We ran r2SCAN meta-GGA on CuBC4N4 [P-43m] and found that its volume per atom is 16 Å³ per atom.
When Hf2CdC [R3m, rhombohedral] is calculated with PET-OMAD-S (machine-learned potential), the volume per atom is 17 Å³ per atom.
We ran HSE06 hybrid DFT on Ni5SiAs [P4/mmm, tetragonal] (uniaxial strain ∥ [001]: -1%) and found that its volume per atom is 11 Å³ per atom.
We ran PET-OMAD-S (machine-learned potential) on ordered AlP0.75Sb0.25 [Amm2, orthorhombic] (uniaxial strain ∥ [100]: -2.4%) and found that its volume per atom is 22 Å³ per atom.
When Fe3Co2Pd [P2/m] is calculated with PET-OMat-S (machine-learned potential), the volume per atom is 12 Å³ per atom.
We ran PET-OMat-S (machine-learned potential) on Ga4SbAsBi2 [I-4] and found that its volume per atom is 30 Å³ per atom.
When MnGa [P213, cubic] (external pressure of 15 GPa) is calculated with MACE-MPA-0 (machine-learned potential), the volume per atom is 13 Å³ per atom.
When EuCuGe3 [I4mm, tetragonal] is calculated with GGA-PBEsol, the volume per atom is 19 Å³ per atom.
We ran vdW-DF-C09 on ScGa2N3 [Imm2] and found that its volume per atom is 13 Å³ per atom.
When Cu7Al [Fm-3m, cubic] is calculated with GGA-PBEsol, the volume per atom is 12 Å³ per atom.
We ran AM05 on hexagonal tungsten silicide and found that its volume per atom is 13 Å³ per atom. When WSi2 (I4/mmm) is measured, the volume is 13.48 Å³/atom (diffraction).
We ran r2SCAN meta-GGA on ordered In0.8Ga0.2As0.2Sb0.8 [R3m, rhombohedral] (external pressure of 1.5 GPa) and found that its volume per atom is 32 Å³ per atom.
We ran r2SCAN meta-GGA on LiAgSe [Cmme, orthorhombic] and found that its volume per atom is 22 Å³ per atom.
When VCr3B2 [Fmm2, orthorhombic] is calculated with rVV10, the volume per atom is 10 Å³ per atom.
When Sn2Ge3Se6 [C2, monoclinic] is calculated with r2SCAN+SOC, the volume per atom is 25 Å³ per atom.
We ran HSE06 hybrid DFT on TaRhNiLi [I-4m2, tetragonal] and found that its volume per atom is 13 Å³ per atom.
When ordered Ba0.5Sr0.5CdZn [P-3m1, trigonal] is calculated with WC, the volume per atom is 27 Å³ per atom.
When ordered KNaSe0.5Te0.5 [P4mm, tetragonal] is calculated with r2SCAN meta-GGA, the volume per atom is 32 Å³ per atom.
We ran r2SCAN+D4 on Al3P2As [I-4m2, tetragonal] (+2% isotropic strain within the (001) plane) and found that its volume per atom is 21 Å³ per atom.
When ZrSiNbN3 [P3m1] is calculated with MACE-MPA-0 (machine-learned potential), the volume per atom is 11 Å³ per atom.
We ran SevenNet-l3i5 (machine-learned potential) on TaNiGa [F-43m] and found that its volume per atom is 16 Å³ per atom.
We ran HSE06 hybrid DFT on Sc6TeO12 [R-3, rhombohedral] and found that its volume per atom is 11 Å³ per atom.
We ran SCAN on Y3CuZn2Al3 [P-62m] and found that its volume per atom is 20 Å³ per atom.
We ran r2SCAN meta-GGA on Ba2AgAs [R-3m, rhombohedral] and found that its volume per atom is 40 Å³ per atom.
We ran GGA-PBEsol on CaAl2Se4 [Cccm] and found that its volume per atom is 24 Å³ per atom.
We ran GGA-PBEsol on CaNi2Si [R-3m, rhombohedral] and found that its volume per atom is 17 Å³ per atom. Experiment gives CaNi2Si (P63/mmc) a volume of 17.16 Å³/atom (diffraction).
When AgIn2SbTe2 [I-4m2, tetragonal] is calculated with rev-vdW-DF2, the volume per atom is 36 Å³ per atom.
We ran DFT-LDA on Cu2CdSiSe4 [I-42m] and found that its volume per atom is 22 Å³ per atom.
We ran HSE06 hybrid DFT on RhIn2 [Cmc21, orthorhombic] (uniaxial strain ∥ [001]: +3%) and found that its volume per atom is 22 Å³ per atom.
We ran GGA-PBEsol on ordered HfPtZn0.5Hg0.5 [C2/m, monoclinic] (+1.6% isotropic strain within the (001) plane) and found that its volume per atom is 18 Å³ per atom.
We ran GGA-PBEsol on L12 TiNi3 and found that its volume per atom is 11 Å³ per atom. In experiments on TiNi3 (P63/mmc), the volume is 11.67 Å³/atom (diffraction).
We ran vdW-DF-C09 on CaAg4P2 [Cmmm] (-1.6% biaxial strain in the (001) plane) and found that its volume per atom is 18 Å³ per atom.